Calculated properties

monoclinic niobium titanium telluride NbTi$_2$Te$_6$ (C2/m, no. 12) by rVV10 -> density of states within about 0.2 eV of the Fermi energy 0.659 states/eV per atom
hexagonal gallium aluminum selenide GaAlSe$_2$ (P$\bar{6}$m2, no. 187) by HSE06+D3 -> a-axis length 3.749 Å, cell length c 16.58 Å, crystal density 4.189 g cm⁻³, average nearest-neighbor distance 2.448 Å, shortest center-to-vertex distance in the Al coordination polyhedron 2.444 Å, first-shell Al bond distance (max.) 2.570 Å
TaMoRu2Ni2Si6 (Cm), +3% uniaxial strain along [001], other dimensions held by PBEsol -> density of states within about 0.4 eV of the Fermi energy 0.410 states/eV per atom, ΔE vs. the undeformed cell 9.267 meV atom⁻¹, tension-positive uniaxial stress 6.744 GPa
Tl2NiCl5 (I4mm) by HSE06 -> largest local magnetic moment (spin contribution) 0.965 μ_B
triclinic W$_2$S$_3$I$_2$Br$_2$ (P1, no. 1) by r2SCAN+rVV10 -> crystal density 5.514 g cm⁻³, a-axis length 7.553 Å, b-axis length 9.330 Å, cell length c 9.384 Å
Al3Se2S (P3m1), at 3 GPa by r2SCAN+D3(BJ) -> V/N 22.0 Å³/atom
orthorhombic Ag$_3$GeS$_4$ (Pmn2$_1$, no. 31) by r2SCAN -> a-axis length 7.781 Å, b-axis length 6.883 Å, cell length c 6.653 Å, crystal density 4.889 g cm⁻³, average nearest-neighbor distance 2.332 Å
trigonal Al$_3$InSb$_3$As (P3m1, no. 156), +1% biaxial strain in the (11-20) plane by r2SCAN -> V/N 29.5 Å³/atom
cubic NbCd$_3$ intermetallic (Pm$\bar{3}$m, no. 221) by PBEsol+DMFT -> largest persistent d-electron local moment in the paramagnet 0.274 μ_B, largest equal-time local magnetic moment of any d shell 1.879 μ_B, quasiparticle mass renormalisation 1.216
orthorhombic In$_3$Al$_3$P$_2$N$_3$Sb (Pmm2, no. 25) by LDA (remark: doubtful: it includes the strain energy of another functional's geometry) -> E$_f$ -0.31 eV per atom
NaCa2GaO4 (I-42m) by optB88-vdW -> V/N 14.8 Å³/atom
cubic SnMg$_6$SiNF (F$\bar{4}$3m, no. 216), -1.6% uniaxial strain along [111] by vdW-DF3-opt1 -> V/N 16.3 Å³/atom
LiYbAg2Sb2 (P-3m1), -1.5% biaxial strain in the (0001) plane by HSE06 -> theoretical VBM–CBM gap 0.00 eV
monoclinic In$_4$NP$_2$As (Pm, no. 6), -3% biaxial strain in the (100) plane by LDA -> theoretical VBM–CBM gap 0.00 eV
monoclinic VHfSe$_2$Te$_2$ (Cm, no. 8) by HSE06+D3(BJ) -> V/N 23.9 Å³/atom
hexagonal barium hafnium arsenide BaHfAs$_2$ (P6$_3$/mmc, no. 194) by PBEsol -> V/N 25.6 Å³/atom
AgGeSeF (P4/nmm) by r2SCAN -> V/N 17.6 Å³/atom
SnIn2Se4 (R-3m) by LDA -> V/N 24.9 Å³/atom
orthorhombic Zr$_5$C$_4$O (Immm, no. 71) by r2SCAN -> a-axis length 3.320 Å, b-axis length 4.673 Å, cell length c 16.65 Å, crystal density 6.688 g cm⁻³, average nearest-neighbor distance 2.293 Å
orthorhombic scandium disilicide (Cmcm, no. 63), +1.5% shear strain between [010] and [100] by vdW-DF3-opt2 -> density of states within about 0.2 eV of the Fermi energy 0.389 states/eV per atom
tetragonal cesium rubidium palladium hydride CsRb$_3$Pd$_2$H$_8$ (P$\bar{4}$, no. 81), at 4 GPa by PBEsol (remark: doubtful) -> direction-averaged hole mass m$_h$ (harmonic mean) 1.818 m_0
tetragonal AgIn$_5$ intermetallic (P4/mmm, no. 123) by PBEsol -> min. optical phonon freq. at Γ (imag. as negative) 11.42 1/cm
Al4GaP5 (I-4) by PBEsol (remark: without LO-TO splitting) -> highest-frequency Γ mode without LO–TO splitting 436 1/cm
monoclinic Ag$_2$Sb$_2$MnSe$_6$ (C2/m, no. 12) by MACE-MPA-0 (machine-learned potential) -> isotropic shear modulus μ (Hill approximation) 12.92 GPa, isotropic Young's modulus in the Voigt–Reuss–Hill (VRH) scheme 34.99 GPa, ν$_{VRH}$ 0.354, longitudinal sound speed in the polycrystalline material 3.068 km s⁻¹, transverse sound velocity v$_t$ of the polycrystalline aggregate 1.459 km s⁻¹, Debye temperature derived from elastic moduli 168.1 K
monoclinic Mg$_3$Hg$_2$Se$_3$Te$_2$ (Cm, no. 8) by HSE06 -> V/N 30.1 Å³/atom
cubic lead zirconium sulfide PbZrS$_3$ (Pm$\bar{3}$m, no. 221) by r2SCAN -> V/N 24.8 Å³/atom; vs measured: PbZrS3 (Pnma): volume 23.63 Å³/atom (diffraction)
Sr3Al (P4/mmm) by HSE06 -> E$_f$ -0.05 eV per atom
tetragonal MnFeCo$_4$Ga$_2$ intermetallic (P4/mmm, no. 123) by MACE-MPA-0 (machine-learned potential) -> bulk modulus B 192 GPa
monoclinic tin(IV) oxide (P2$_1$/c, no. 14) by PBEsol -> V/N 13.9 Å³/atom; vs measured: SnO2 (P42/mnm): volume 11.97 Å³/atom (diffraction)
PbZn3Se3Te (Imm2) by B3PW91 -> theoretical VBM–CBM gap 1.47 eV
MnPtNi2N (P4/mmm), spins up-up-down by HSE06 -> theoretical VBM–CBM gap 0.00 eV
orthorhombic Mn$_3$Co$_2$PtRu$_2$ intermetallic (Fmm2, no. 42) by PBEsol (remark: not the ground state) -> V/N 12.0 Å³/atom